Computed values

Q: What does r2SCAN give for SiW2 in P4/nmm, #129?
A: The mass density is 14.93 g/cm3, the decomposition energy ΔEd (compound minus competing phases) is 10 meV/atom, the energy of cohesion is 7.02 eV/atom and the DOS at the Fermi level is 0.23 per eV per atom.

Task: estimate the derived from HSE06, and from the study of self-trapping (r²SCAN+rVV10, with the carrier's self-interaction removed) result for AlF31Mg3OZn12 in Cm, #8.
Answer: computed band gap minus the self-trapped hole level depth 1.82 eV

Task: estimate the r2SCAN result for pyrochlore O7Pt2Y2.
Answer: mass density 8.55 g/cm3, decomposition energy ΔEd (compound minus competing phases) -120 meV/atom and energy of cohesion 5.84 eV/atom

Q: What does r2SCAN give for HfN3Re in Cmcm, #63?
A: The formation energy from the elements is -0.80 eV/atom.

Q: What does r²SCAN+rVV10 give for Bi2Mg5Te2 in P42/nmc, #137?
A: The V/N is 31.9 A^3/atom.

Task: estimate the r2SCAN result for AuBiCa2 in P21/m, #11.
Answer: computed band gap Eg 0.74 eV

Task: estimate the r2SCAN result for a Ga2Gd(11-22) slab in P6/mmm, #191.
Answer: electron work function 3.89 eV

Q: What does r²SCAN+rVV10 give for Na2MgSnSe4 in P4/nbm?
A: The modulus of elasticity in shear is 9 GPa and the E is 26 GPa.

Q: What does DD-RSH-CAM with spin-orbit coupling give for Tl3VO4 (thallium(I) orthovanadate) in P63, #173?
A: The offset of the lowest direct gap above the band gap calculated with DD-RSH-CAM is 0.26 eV.

Task: estimate the r²SCAN+rVV10 result for F3O3SeTa in R-3, #148.
Answer: V/N 14.1 A^3/atom

Task: estimate the r2SCAN result for the (100) surface of Pt4AlSnGe2 in Cmc21.
Answer: electron work function 4.73 eV

Q: What does r2SCAN give for a neutral tantalum-site vacancy in Si23Ta41 in P422, #89?
A: The total magnetic moment change ΔM upon vacancy formation is 0.00 μB.

Q: What does DD-r²SCANH with spin-orbit coupling give for OsZnSi in Fdd2?
A: The computed band gap Eg is 1.07 eV.

Task: estimate the r2SCAN result for N9Zr7 in C2/m, #12.
Answer: modulus of elasticity in shear 127 GPa and E 323 GPa

Task: estimate the r2SCAN result for Gd2O10Th2U in Immm, #71.
Answer: formation energy from the elements -3.87 eV/atom

Task: estimate the r²SCAN+rVV10 result for HSn7 in P-3m1, #164.
Answer: magnetization M 0.00 μ_B/atom

Q: What does HSE06 give for Al4BFGaHNa8O26Si6 in P1, #1?
A: The computed smallest direct gap is 4.99 eV and the computed Eg (with SOC) is 4.99 eV.

Task: estimate the r2SCAN result for La15Al16O48 in R32.
Answer: modulus of elasticity in shear 107 GPa and E 271 GPa

Task: estimate the r2SCAN result for a C15 PrPt2(100) slab.
Answer: specific surface energy 1.41 J m-2

Task: estimate the r2SCAN result for In2Ir in Fddd, #70.
Answer: magnetization M 0.00 μ_B/atom

Task: estimate the HSE06 result for NaNbO3 in R3c.
Answer: computed smallest direct gap 4.30 eV
When NaNbO3 (Pbcm) is measured, the smallest direct gap is 4.45 eV (295 K, spectroscopic ellipsometry).

Q: What does r²SCAN+U give for a BaMnO2(01-12) slab in P3121, #152?
A: The specific surface energy is 0.86 J m-2.

Task: estimate the r²SCAN+rVV10 result for BaCaTe2 in P63/mmc, #194.
Answer: V/N 37.1 A^3/atom

Q: What does r²SCAN+rVV10 give for CsCuPo3Th in Pnma, #62?
A: The formation energy from the elements is -0.83 eV/atom.

Task: estimate the RPBE result for a Ga2La2Te(01-15) slab in R-3m, #166 (remark: on (01−15), next to Ga and La).
Answer: activation barrier Ea for dissociating gaseous N2 on the surface, calculated with the RPBE functional 0.85 eV, dissociation barrier of adsorbed N2 (RPBE) 0.77 eV and RPBE dissociative adsorption energy of N2 (adjacent fragments) -0.14 eV

Q: What does r2SCAN give for Mg2GaO2(BO3) in Pbam?
A: The magnetization M is 0.00 μ_B/atom.

Task: estimate the r2SCAN result for CaGe5Th4 in I4/m, #87.
Answer: V/N 28.3 A^3/atom

Task: estimate the r2SCAN result for B3TaW2 in Cmcm, #63.
Answer: magnetization M 0.00 μ_B/atom

Q: What does r²SCAN+U give for AcCu7O32W8 in C2, #5?
A: The V/N is 11.6 A^3/atom.

Q: What does r2SCAN give for Cd2Cu3Ga in P4132, #213?
A: The mass density is 9.06 g/cm3, the decomposition energy ΔEd (compound minus competing phases) is -11 meV/atom, the energy of cohesion is 2.86 eV/atom and the DOS at the Fermi level is 0.29 per eV per atom.

Q: What does r2SCAN give for an oxygen self-interstitial in K24Mo11O45 in Pm, #6?
A: The binding energy Eb of one inserted O atom is 1.11 eV, the ΔV on adding one O atom is 0.1 Å³ and the change in total magnetization of the cell upon insertion of one O atom is 0.00 μB.

Q: What does r²SCAN+U give for a CaCu3O4(211) slab in Pm-3n, #223?
A: The ionisation energy is 5.43 eV.